MS2 gives Zn$_5$HgTe$_6$ in Cm ((100) plane strained biaxially by -3%) an electron band mass of 0.09 m_0.

r2SCAN gives Ge2Si in I4/mmm a theoretical band gap E$_g$ of 0.00 eV.

PBEsol gives AuInO in P$\bar{4}$2m (under an applied pressure of 6 GPa) a crystal density of 9.954 g/cm³, a maximum first-shell O–neighbour separation r$_{max}$ of 2.144 Å and a relative volume change of -7.231 %.

r2SCAN predicts that β-NiZn in Pm-3m (-3.6% uniaxial strain along [001], other dimensions held) has a lowest zone-centre optic mode frequency (negative when imaginary) of 262.2 1/cm.

rev-vdW-DF2 gives ordered W$_{0.5}$Mo$_{0.5}$STe in Cm ((100) plane strained biaxially by -0.75%) a m$_h$* (harmonic average over directions) of 1.747 m_0, a strain energy of 1.564 meV per atom and an average in-plane normal stress (+ tensile, − compressive) of -1.362 GPa.

WC gives cubic BaF$_2$ ([111] axis strained uniaxially by +1.6%) a theoretical band gap E$_g$ of 6.75 eV. Experiment gives unstrained BaF2 (fluorite, Fm-3m) a band gap of 10.59 eV (low temperature).

r2SCAN gives SnCd$_3$Sc$_2$O$_8$ in Cm a V/N of 14.0 Å³/atom.

MEAM (force field) gives MnFeCo3Ni3 in P-4m2 a Voigt–Reuss–Hill shear modulus of 78.74 GPa, an isotropic Young's modulus in the Voigt–Reuss–Hill (VRH) scheme of 207.5 GPa, a single-crystal elastic constant C11 of 263.3 GPa, a single-crystal elastic constant C12 of 153.6 GPa, a single-crystal elastic constant C13 of 150.5 GPa and a single-crystal elastic constant C33 of 269.3 GPa.

PBEsol predicts that Ti$_2$PbBaO$_6$ in P4/mmm ((001) plane strained biaxially by -0.75%) has a V/N of 12.2 Å³/atom.

LDA gives ZrSi$_5$N$_8$ in Pm a m$_h$* (harmonic average over directions) of 1.246 m_0.

r2SCAN predicts that SnZrCo$_2$H$_6$ in Amm2 (without spin polarization) has a density of electronic states g(E) within roughly 0.2 eV on either side of the Fermi level of 0.455 states/eV per atom.

r2SCAN predicts that C40 CrSi$_2$ has an electron band mass of 0.88 m_0. Measurements on it find an electron mass of 12 m_e (C40, density-of-states).

LDA gives PtMnS$_2$ in C2/m a theoretical band gap E$_g$ of 0.00 eV.

HSE06 gives beta-Si$_3$N$_4$ in P6$_3$/m a theoretical band gap E$_g$ of 5.73 eV. Experiment gives Si3N4 (amorphous) a band gap of 5.0 eV (298 K).

LDA predicts that ordered GeZr$_{0.5}$Ti$_{0.5}$O$_3$ in Pmm2 has a theoretical band gap E$_g$ of 1.50 eV.

LAK predicts that TiVCN in P4/mmm (on the lattice of TiNbCN) has a density of electronic states g(E) within roughly 0.2 eV on either side of the Fermi level of 0.657 states/eV per atom and a mean magnitude of the group velocity on the Fermi surface of 4.010 10⁵ m/s.

PBEsol gives α-quartz SiO$_2$ ([0001] axis strained uniaxially by +2%) a V/N of 13.1 Å³/atom. Measurements on unstrained SiO2 (P3121) find a volume of 12.58 Å³/atom (diffraction).

PET-MAD-S 1.6 (machine-learned potential) gives CaGe$_3$Se$_2$S$_2$ in P4/mmm a V/N of 22.4 Å³/atom.

PBE predicts that HfSiC$_2$ in P6$_3$mc has a lowest zone-centre optic mode frequency (negative when imaginary) of 45.49 1/cm.

LDA predicts that CrSe$_2$ in P$\bar{3}$m1 has a density of electronic states g(E) within roughly 0.2 eV on either side of the Fermi level of 0.622 states/eV per atom, a mean magnitude of the group velocity on the Fermi surface of 3.366 10⁵ m/s, a spin polarization near E$_F$ of 75.09 % and a largest local magnetic moment (spin contribution) of 2.293 Bohr magnetons.

GFN1-xTB (tight binding) gives a sheet of W2Se3S a lowest zone-centre optic mode frequency (negative when imaginary) of 90.17 1/cm.

PBEsol predicts that VOTe in Pmn2$_1$ (constrained to the TaOTe lattice) has an avg. NN distance r$_{NN}$ of 2.215 Å and a ⟨d⟩ from the V site to its 3 NNs of 2.011 Å.

SevenNet-l3i5 (machine-learned potential) predicts that Nb$_3$SrBa$_2$O$_9$ in P$\bar{3}$m1 has a B$_0$ of 168 GPa.

SCAN predicts that rutile HfO$_2$ in P4$_2$/mnm (remark: doubtful: it includes the strain energy of another functional's geometry) has a total energy relative to the CaF₂-type structure of -48.65 meV per atom.